{"formula": "Nb2Cr3Fe", "sg": "R-3m, rhombohedral", "xc": "DFT-r2SCAN", "remark": "doubtful", "V/N [Å³/atom]": 13.7}
{"formula": "PtPdNi3", "sg": "Imm2, orthorhombic", "xc": "DFT-PBEsol", "average DOS within approximately ±0.2 eV of the Fermi level [states/eV per atom]": 1.578, "spin polarization near the Fermi level [%]": -72.10, "largest single-site spin moment (m_max) [μ_B]": 0.768}
{"formula": "ordered Sr2Mg0.5Zn0.5Sb2", "sg": "Cm, monoclinic", "case": "-1.5% biaxial strain parallel to (001)", "xc": "DFT-PBEsol", "V/N [Å³/atom]": 31.8}
{"formula": "tetragonal tungsten bronze K2LaNb5O15", "sg": "P4/mbm, tetragonal", "xc": "DFT-r2SCAN", "a-axis lattice constant [Å]": 12.62, "lattice parameter c [Å]": 3.919, "density ρ [g/cc]": 4.900, "avg. NN distance r_NN [Å]": 2.053, "shortest O–neighbor distance in the first coordination shell [Å]": 1.894, "longest O bond length in the first coordination shell [Å]": 2.075}
{"formula": "Pb3Zn2S5", "sg": "I4/mmm, tetragonal", "xc": "DFT (LDA)", "V/N [Å³/atom]": 21.4}
{"formula": "MnCu2Sb", "sg": "Fm-3m", "xc": "WC", "remark": "doubtful: it includes the strain energy of another functional's geometry", "formation energy per atom [eV/atom]": 0.28}
{"formula": "WC-type ruthenium monoboride", "case": "ε_[11-20] = +0.8%, uniaxial", "xc": "DFT-PBEsol", "V/N [Å³/atom]": 10.0}
{"formula": "AuIF6", "sg": "Immm, orthorhombic", "xc": "DFT-HSE06", "theoretical band gap E_g [eV]": 1.58}
{"formula": "Bi2Si2O7", "sg": "C2/m, monoclinic", "xc": "DFT-HSE06", "theoretical E_g (direct) [eV]": 3.569, "reciprocal of the direction-averaged inverse hole effective mass [m₀]": 0.868}
{"formula": "Mn2Ir", "sg": "C2/m, monoclinic", "case": "under an applied pressure of 9 GPa", "xc": "DFT-r2SCAN", "average DOS within approximately ±0.2 eV of the Fermi level [states/eV per atom]": 0.932}
{"formula": "ordered Cd0.75Zn0.25S0.75Se0.25", "sg": "Amm2, orthorhombic", "xc": "DFT-PBEsol", "strong-absorption edge at α = 10 × 10⁴ cm⁻¹ [eV]": 2.683, "R(589 nm) [%]": 22.80, "n(589 nm)": 2.798, "n(193 nm)": 1.999, "k at 193 nm": 1.700}
{"formula": "Lu4FeMg3", "sg": "P4/mmm, tetragonal", "xc": "PET-OMat-S (machine-learned potential)", "V/N [Å³/atom]": 23.9}
{"formula": "Zr5Se4", "sg": "I4/m, tetragonal", "xc": "LDA (VWN)", "theoretical band gap E_g [eV]": 0.00}
{"formula": "gamma''-NbNi3", "xc": "PBEsol+SOC", "average DOS within approximately ±0.2 eV of the Fermi level [states/eV per atom]": 0.414}
{"formula": "Ag2HfSeO6", "sg": "Fm-3m", "xc": "DFT-PBEsol", "remark": "doubtful", "average electron effective mass [m₀]": 0.48}
{"formula": "AlIrNiGa", "sg": "F-43m, cubic", "xc": "DFT-r2SCAN", "lowest zone-center optical phonon frequency (negative if imaginary) [cm^-1]": 139.2}
{"formula": "Cu2ZnHfS4", "sg": "I-4, tetragonal", "xc": "DFT-PBEsol", "remark": "doubtful", "reciprocal of the direction-averaged inverse hole effective mass [m₀]": 0.813}
{"formula": "C6H4N2O4", "sg": "P21/c, monoclinic", "case": "under an applied pressure of 4.5 GPa", "xc": "r2SCAN+D4", "V/N [Å³/atom]": 8.6, "experimental value": "C6H4N2O4 (P21/c) at ambient pressure: volume 10.42 Å³/atom (diffraction)"}
{"formula": "Hf3SSe2Te3", "sg": "P3m1", "xc": "DFT (LDA)", "average DOS within approximately ±0.2 eV of the Fermi level [states/eV per atom]": 0.233}
{"formula": "Ti4Ru2NiAl9", "sg": "P4mm, tetragonal", "case": "ε_[001] = +1%, uniaxial", "xc": "DFT-PBEsol", "average DOS within approximately ±0.4 eV of the Fermi level [states/eV per atom]": 0.692, "energy difference ΔE with respect to the unstrained lattice [meV per atom]": 0.361, "σ_uniaxial (tensile > 0) [GPa]": 1.030}
{"formula": "C18H4F4N4Te4", "sg": "P-1, triclinic", "xc": "HSE06+D3", "theoretical E_g (direct) [eV]": 1.852, "reciprocal of the direction-averaged inverse hole effective mass [m₀]": 1.864}
{"formula": "MgBe2Zn2S5", "sg": "R3m, rhombohedral", "case": "ordered, space group R3m, 40% unlike pairs", "xc": "DFT-HSE06", "V/N [Å³/atom]": 18.1}
{"formula": "Nb2MoO8", "sg": "Cmm2, orthorhombic", "case": "in the V2MoO8 lattice", "xc": "SCAN", "theoretical E_g (direct) [eV]": 2.332}
{"formula": "In2Al4As3Bi3", "sg": "P3m1, trigonal", "case": "in the In2Al4As3Sb3 lattice", "xc": "DFT-r2SCAN", "single-crystal elastic constant C44 [GPa]": 23.51, "ν (Hill average)": 0.311, "aggregate compressional wave velocity V_P [km/s]": 4.093, "transverse elastic wave velocity in the polycrystal [km/s]": 2.145, "elastic-constant Debye temperature T_D [K]": 235.4}
{"formula": "AgCu2I4", "sg": "P-42m, tetragonal", "case": "-1% biaxial strain parallel to (110)", "xc": "DFT-r2SCAN", "average DOS within approximately ±0.2 eV of the Fermi level [states/eV per atom]": 0.762, "energy difference ΔE with respect to the unstrained lattice [meV per atom]": 0.606, "average in-plane normal stress (+ tensile, − compressive) [GPa]": -0.364}
{"formula": "CsCoC4O4", "sg": "I-4, tetragonal", "xc": "DFT-r2SCAN", "a-axis lattice constant [Å]": 8.326, "lattice parameter c [Å]": 5.313, "density ρ [g/cc]": 2.740, "avg. NN distance r_NN [Å]": 1.423}
{"formula": "Ca2ZnO3", "sg": "P-3m1, trigonal", "xc": "DFT (LDA)", "formation energy per atom [eV/atom]": -2.89}
{"formula": "Na2TlSbO4", "sg": "I-42m, tetragonal", "xc": "SevenNet-l3i5 (machine-learned potential)", "lowest zone-center optical phonon frequency (negative if imaginary) [cm^-1]": 51.56}
{"formula": "SnTeS4", "sg": "P2/m, monoclinic", "case": "strained +4.5% in shear between [100] and [010]", "xc": "HSE06+D3", "avg. NN distance r_NN [Å]": 2.577, "shortest Sn–neighbor distance in the first coordination shell [Å]": 2.563, "longest Sn bond length in the first coordination shell [Å]": 2.572}
{"formula": "LaTiNi2Ge2", "sg": "P-3m1, trigonal", "case": "biaxially strained by +3% in the (0001) plane, cell otherwise fixed", "xc": "rVV10", "average DOS within approximately ±0.2 eV of the Fermi level [states/eV per atom]": 0.740}
{"formula": "Lu4FeZn3", "sg": "P4/mmm, tetragonal", "xc": "DFT-PBEsol", "bulk modulus B_0 [GPa]": 83}
{"formula": "Y3RuZn3Ge2", "sg": "P-62m, hexagonal", "xc": "PET-MAD-S 1.6 (machine-learned potential)", "remark": "without LO-TO splitting", "top zone-centre optical mode [cm^-1]": 206}